compound	space group	case	functional	remark	result	measured
AlRuLa2O6	#123	-	DFT-PBEsol	-	enthalpy of formation -2.71 eV/atom	-
K2PbWF12	Cmmm	-	DFT (LDA)	-	crystallographic density D_x 4.524 g/cm³; average nearest-neighbor distance ⟨d_NN⟩ 2.005 Å; lattice parameter a 7.252 Å; lattice parameter b 7.668 Å; lattice parameter c 9.204 Å; mean distance between the lead site and the 6 closest atoms 2.057 Å	-
LiSiVO5	#11	-	PBE+U	-	volume per atom 11.8 Å3/atom	-
GaAlN2	P3m1	-	DFT (LDA)	-	volume per atom 10.6 Å3/atom	-
ordered W0.5Mo0.5Se2	-	isolated sheet	DFT (LDA)	-	electron affinity χ 3.91 eV	-
NiO	Fm-3m	-0.8% biaxial strain in the (110) plane	rigid-ion Morse (force field)	not the ground state	volume per atom 9.1 Å3/atom	unstrained NiO (Fm-3m): volume 9.12 Å³/atom (diffraction)
NbS2F	#38	-	SevenNet-0 (machine-learned potential)	-	enthalpy of formation -1.31 eV/atom	-
gallium monoarsenide	-	biaxial ε_∥ = -1%, (001) plane	DFT (LDA)	-	theoretical band-gap energy 0.00 eV	unstrained GaAs (sphalerite, F-43m): band gap 1.43 eV (at Γ)
Pb2Ge2Se3Te3	#8	uniaxial strain ∥ [010]: +4.5%	PET-OMat-S (machine-learned potential)	-	volume per atom 29.1 Å3/atom	-
Cu5Li3	#156	-	DFT-PBE	-	average DOS within approximately ±0.2 eV of the Fermi level 0.337 states/eV per atom	-
ordered Mg0.5Zn0.5O	#31	-	rigid-ion Morse (force field)	-	volume per atom 12.4 Å3/atom	-
GeSi2	P-3m1	+2% biaxial strain in the (0001) plane	GW (G0W0@PBEsol)	-	theoretical band-gap energy 0.75 eV	-
Ca5Cr2Hg	Ibam	-	DFT-PBE	-	volume per atom 31.1 Å3/atom	-
vanadium(IV) telluride	-	isolated sheet, +2% in-plane biaxial strain	DFT-r2SCAN	-	work function φ 5.18 eV	-
MnInO3	#194	(0001) plane strained biaxially by -2.4%, remaining dimensions unchanged	TPSS	not the ground state	average DOS within approximately ±0.2 eV of the Fermi level 0.138 states/eV per atom; spin polarisation near the Fermi level -27.87 %; maximum local spin moment 3.338 μB	unstrained MnInO3 (hexagonal manganite, P63cm): ordered moment 3.25 μB (for Mn, 1.5 K, neutron powder diffraction)
Nb3W	#123	(100) plane strained biaxially by +1.6%, remaining dimensions unchanged	PET-OMat-S (machine-learned potential)	-	total energy per atom referenced to zero strain 10.76 meV atom⁻¹; mean biaxial stress (tension positive) 5.936 GPa	-
V2Ti4ZrN7	#160	-	PET-OMat-S (machine-learned potential)	-	volume per atom 9.7 Å3/atom	-
LaLuScAlO6	R3	-	MACE-MPA-0 (machine-learned potential)	-	volume per atom 12.9 Å3/atom	-
CSi9	R3m	-	DFT-r2SCAN	-	enthalpy of formation 0.19 eV/atom	-
Zr2SSe2Te	-	sheet	DFT-r2SCAN	doubtful	average DOS within approximately ±0.2 eV of the Fermi level 0.081 states/eV per atom	-
LiInO	#123	-	DFT-PBE	-	enthalpy of formation -1.11 eV/atom	-
Sn2NiCu5	#6	+1.6% strain along the [001] axis, no transverse cell relaxation	DFT-PBE	-	average DOS within approximately ±0.2 eV of the Fermi level 0.356 states/eV per atom	-
TiSSe	#160	-	DFT (LDA)	doubtful	average DOS within approximately ±0.2 eV of the Fermi level 0.314 states/eV per atom	-
Ga4Te2SeS	#156	P3m1-ordered, unlike-pair fraction 0%	DFT (LDA)	-	volume per atom 25.4 Å3/atom	-